Simulation summary

Task: estimate the OFR2 result for HgCd2Mg2Te5 (Imm2, no. 44) (biaxially strained by +1.6% in the (100) plane).
Answer: computed band gap Eg 1.02 eV

In experiments on CdF2 (cubic fluorite, Fm-3m), the band gap is 8.0 eV.
Q: What does HSE06 give for cotunnite-type cadmium fluoride?
A: The computed band gap Eg is 5.13 eV.

Q: What does r²SCAN give for FeC2N2SeS (Cm, no. 8) (remark: not the ground state)?
A: The computed band gap Eg is 0.43 eV.

Q: What does HSE06 give for NiCa2 (I4/mcm, no. 140)?
A: The computed band gap Eg is 0.00 eV.

Experimentally, RuB2 (Pmmn) has a band gap of 0 eV (orthorhombic layered, puckered boron honeycomb, metallic, no gap).
Task: estimate the HSE06 result for orthorhombic ruthenium diboride.
Answer: computed band gap Eg 0.00 eV

Task: estimate the evGW0@r2SCAN result for MgLa2GeO6 (R-3) (at 5 GPa).
Answer: computed band gap Eg 7.57 eV

Q: What does HSE06 give for BaSn2S3 (C2/c)?
A: The computed band gap Eg is 2.17 eV.

Experiment gives HgS (F-43m) an optical gap of 0.54 eV (film, absorption edge from transmission and reflection).
Task: estimate the r²SCAN result for zinc-blende mercury sulfide (sheared by +3.6% between the [110] and [001] axes).
Answer: computed band gap Eg 0.00 eV